Calculated properties

## MoVB₄ (space group #191)
OFR2 results
cell volume per atom: 8.2 A^3/atom

## FrK₂I₂Br (space group #8)
PET-MAD-S 1.6 (machine-learned potential) results
cell volume per atom: 47.1 A^3/atom

## LaYRu₂Co₂B₄ (space group #21), ε_[100] = +0.75%, uniaxial
rev-vdW-DF2 results
cell volume per atom: 13.9 A^3/atom

## MgAgAs-type ScAuSn, at a pressure of 4 GPa
PBEsol results
cell volume per atom: 21.2 A^3/atom
experimental value: ScAuSn (F-43m) at ambient pressure: volume 22.04 Å³/atom (diffraction)

## fluorite-type PtSn₂
PBEsol results
cell volume per atom: 22.5 A^3/atom
experimental value: volume 22.25 Å³/atom (diffraction)

## Ag₂In₂STe₃ (space group #5), at a pressure of 1.5 GPa
PBEsol results
cell volume per atom: 29.5 A^3/atom

## B20 NiSi (space group P213)
PBEsol results
cell volume per atom: 11.1 A^3/atom
experimental value: NiSi (Pnma): volume 12.10 Å³/atom (diffraction)

## ZnTiO₃ (space group #36), ε_[010] = +1.5%, uniaxial
optB86b-vdW results
cell volume per atom: 10.8 A^3/atom

## Sc₃CuIn₃Si₂ (space group #189)
r2SCAN+D3(BJ)-ATM+SOC results
cell volume per atom: 18.9 A^3/atom

## CdIr₂Sn₂ (space group #164), biaxially strained by +1% in the (0001) plane
HISS results
cell volume per atom: 19.2 A^3/atom

## In₂AlGaTe₄ (space group #1)
HSE06 results
cell volume per atom: 32.5 A^3/atom

## Na2ScO6Cl (space group R-3)
MS2 results
cell volume per atom: 10.1 A^3/atom